Calculated properties

crystal & symmetry & case & measured & theory & remark & result \\
\hline
In6PAs5 & Pm & +1.5% shear strain between [001] and [100] & - & r²SCAN & - & E(ε) − E(0) 0.493 meV/atom; shearing stress 0.380 GPa \\
monoclinic NbW₂MoSi₈ & #10 & +1% biaxial strain in the (010) plane & - & LDA & - & longest center-to-vertex distance in the Mo coordination polyhedron 2.653 angstrom; out-of-plane strain normal to (010) -0.745 % \\
trigonal Ga₃NSb₂ & #156 & - & - & GGA-PBE & - & formation energy 0.17 eV per atom \\
orthorhombic Pr₂Mn₃Sn₅ & #72 & - & - & GGA-PBE & - & formation energy -0.25 eV per atom \\
Cu2FeGeSe4 & I-42m & - & - & r2SCAN+rVV10 & doubtful: it includes the strain energy of another functional's geometry & formation energy -0.31 eV per atom \\
hexagonal WPI & #187 & - & - & vdW-DF-cx & doubtful: it includes the strain energy of another functional's geometry & formation energy 0.19 eV per atom \\
cubic Cs₂TlMnF₆ & #225 & - & - & PET-OMat-S (machine-learned potential) & - & lowest zone-center optical phonon frequency (negative if imaginary) -457.3 cm-1 \\
LaFeSi & P4/nmm & - & - & revPBE & - & atomic volume 20.6 Å³/atom \\
tetragonal TiGaAl & #109 & +3% uniaxial strain along [001] & - & PET-OMAD-S (machine-learned potential) & - & E(ε) − E(0) 6.566 meV/atom; applied uniaxial stress (σ > 0 for tension) 4.534 GPa \\
monoclinic ordered Ta₀.₇₅Nb₀.₂₅C & #12 & C2/m order with 46% unlike pairs & - & MACE-MPA-0 (machine-learned potential) & - & atomic volume 11.2 Å³/atom \\
orthorhombic Pb₃HfSn₂O₉ & #65 & - & - & r²SCAN & doubtful & orientationally averaged effective hole mass (harmonic average) 1.742 m_e \\
cubic SnH₂ & #225 & - & - & GGA-PBEsol & - & density of states within about 0.2 eV of the Fermi energy 0.217 states/eV per atom; avg. Fermi velocity v_F 10.95 10⁵ m/s \\
monoclinic HfZr₂SiO₈ & #6 & - & - & GGA-PBEsol & - & atomic volume 11.4 Å³/atom \\
trigonal Zn₆S₄SeTe & #156 & - & - & SevenNet-0 (machine-learned potential) & - & elastic stiffness constant C44 19.99 GPa; VRH Poisson's ratio 0.336; longitudinal acoustic velocity (polycrystalline average) 4.542 km s⁻¹; transverse wave speed c_T in a polycrystalline solid 2.259 km s⁻¹; Debye temperature from elastic constants 268.4 K \\
rhombohedral In₄AlN₃Sb₂ & #160 & - & - & revPBE & - & atomic volume 21.1 Å³/atom \\
monoclinic HgCd₅Te₆ & #8 & - & - & LDA & - & atomic volume 33.6 Å³/atom \\
monoclinic BaNi₂As₂ & #12 & -1.2% biaxial strain in the (001) plane & unstrained BaNi2As2 (C2/m): band gap 0 eV (a metal, no gap) & GGA-PBEsol & - & calculated band-gap energy 0.00 eV \\
PtGe3Se3Te & P4/mmm & -2% uniaxial strain along [110] & - & GGA-PBEsol & doubtful & density of states within about 0.2 eV of the Fermi energy 0.251 states/eV per atom \\
monoclinic PdNi & #12 & - & - & rSCAN & - & density of states within about 0.2 eV of the Fermi energy 1.297 states/eV per atom; avg. Fermi velocity v_F 2.641 10⁵ m/s; spin polarisation near the Fermi level -80.68 %; largest local spin magnetic moment μ_spin 0.923 μB \\
rhombohedral Na₂TaNbO₆ & #146 & - & - & r²SCAN & - & arithmetic mean of the Voigt and Reuss shear moduli 67.26 GPa; polycrystalline Young's modulus (Hill) 172.3 GPa; elastic stiffness constant C11 242.5 GPa; elastic stiffness constant C12 80.59 GPa; elastic stiffness constant C13 78.37 GPa \\
K2TaNbO6 & P4/mmm & - & - & GGA-PBEsol & - & calculated direct gap E_g,dir 1.972 eV \\
orthorhombic InCrO₃ & #33 & - & InCrO3 (Pnma): ordered moment 2.5 μB (for Cr, at 1.5 K, by neutron diffraction, on a polycrystal) & HSE03 & - & largest local spin magnetic moment μ_spin 2.916 μB \\
monoclinic Pd₃HgCd₃Sn & #6 & +2% biaxial strain in the (100) plane, other dimensions held & - & GGA-PBE & doubtful & E(ε) − E(0) 8.014 meV/atom \\
CuFeCl₄ & - & ultrathin sheet, +1% biaxial strain in its plane & - & GGA-PBE & - & density of states within about 0.2 eV of the Fermi energy 0.580 states/eV per atom; spin polarisation near the Fermi level -97.43 %; largest local spin magnetic moment μ_spin 3.807 μB; E(ε) − E(0) 0.962 meV/atom; mean in-plane 2D stress (positive = tensile) 0.392 N/m \\